- CdO (space group Fm-3m), at 8 GPa: PET-OMAD-S (machine-learned potential) (remark: without LO-TO splitting) highest optical phonon frequency at Γ 305 1/cm; vs expt.: CdO (rocksalt, Fm-3m) at ambient pressure: highest zone-centre phonon 262 cm⁻¹ (infrared measurements)
- CsCl-type RbBr (space group Pm-3m): PBEsol (remark: without LO-TO splitting) highest optical phonon frequency at Γ 75 1/cm; vs expt.: RbBr (Fm-3m): highest zone-centre phonon 88 cm⁻¹ (film, far-infrared transmission)
- hexagonal close-packed Mg: PW91 (remark: without LO-TO splitting) highest optical phonon frequency at Γ 277 1/cm; vs expt.: highest zone-centre phonon 7.23 THz (hcp, 290 K, Γ3+ mode, from force-constant fit to measured phonon data)
- ScV (space group Pm-3m): PBEsol (remark: not the ground state; without LO-TO splitting) highest optical phonon frequency at Γ 242 1/cm
- ZnHg2S3 (space group P3m1): Stillinger-Weber (force field) (remark: without LO-TO splitting) highest optical phonon frequency at Γ 446 1/cm
- hcp Lu: PET-OMAD-S (machine-learned potential) (remark: without LO-TO splitting) highest optical phonon frequency at Γ 112 1/cm
- Heusler Pd2LiGe, under uniaxial strain of -3% in the [001] direction: PET-MAD-S 1.6 (machine-learned potential) (remark: without LO-TO splitting) highest optical phonon frequency at Γ 401 1/cm
- HfSiC2 (space group P3m1): PBE (remark: without LO-TO splitting) highest optical phonon frequency at Γ 768 1/cm
- hexagonal Na3P (space group P63/mmc), (0001) plane strained biaxially by +2%: PBEsol (remark: without LO-TO splitting) highest optical phonon frequency at Γ 227 1/cm
- Pt2Si (space group I4/mmm), at 1.5 GPa: r2SCAN (remark: without LO-TO splitting) highest optical phonon frequency at Γ 338 1/cm
- cubic Laves phase Al2Y: PBEsol (remark: without LO-TO splitting) highest optical phonon frequency at Γ 398 1/cm
- hcp Re (space group P63/mmc), +3% biaxial strain in the (10-10) plane, other dimensions held: PBEsol (remark: without LO-TO splitting) highest optical phonon frequency at Γ 112 1/cm
- wurtzite GeC (space group P63mc), (0001) plane strained biaxially by +2%: PBEsol (remark: without LO-TO splitting) highest optical phonon frequency at Γ 746 1/cm
- Cu3AsS4 (space group I-42m): PET-MAD-S 1.6 (machine-learned potential) (remark: without LO-TO splitting) highest optical phonon frequency at Γ 321 1/cm
- γ-AlTi (space group P4/mmm), at 6 GPa: EAM (force field) (remark: without LO-TO splitting) highest optical phonon frequency at Γ 451 1/cm
- GaB2N2P (space group P3m1): MACE-MPA-0 (machine-learned potential) (remark: without LO-TO splitting) highest optical phonon frequency at Γ 961 1/cm
- TaTiCN (space group P3m1): r2SCAN (remark: without LO-TO splitting) highest optical phonon frequency at Γ 740 1/cm
- Zn2CaN2 (space group P-3m1): PBEsol (remark: without LO-TO splitting) highest optical phonon frequency at Γ 452 1/cm
- ZrSnSe4 (space group I-4): PBEsol (remark: without LO-TO splitting) highest optical phonon frequency at Γ 266 1/cm
- tetragonal LaC2, at 12 GPa: PBEsol (remark: without LO-TO splitting) highest optical phonon frequency at Γ 1682 1/cm
- zinc-blende AlAs (space group F-43m), at 1.5 GPa: PBEsol (remark: without LO-TO splitting) highest optical phonon frequency at Γ 362 1/cm; vs expt.: AlAs (zinc blende, F-43m) at ambient pressure: highest zone-centre phonon 363 cm⁻¹ (Raman)
- zinc-blende GaAs, +0.75% shear, axes [110] and [001]: PBEsol (remark: without LO-TO splitting) highest optical phonon frequency at Γ 269 1/cm; vs expt.: unstrained GaAs (F-43m): highest zone-centre phonon 269 cm⁻¹ (far-infrared ellipsometry)
- B4 ZnO: Tersoff (force field) (remark: without LO-TO splitting) highest optical phonon frequency at Γ 662 1/cm; vs expt.: highest zone-centre phonon 551.7 cm⁻¹ (single crystal, 10 K, inelastic neutron scattering)
- AgSc3N (space group Pm-3m): PBEsol (remark: without LO-TO splitting) highest optical phonon frequency at Γ 440 1/cm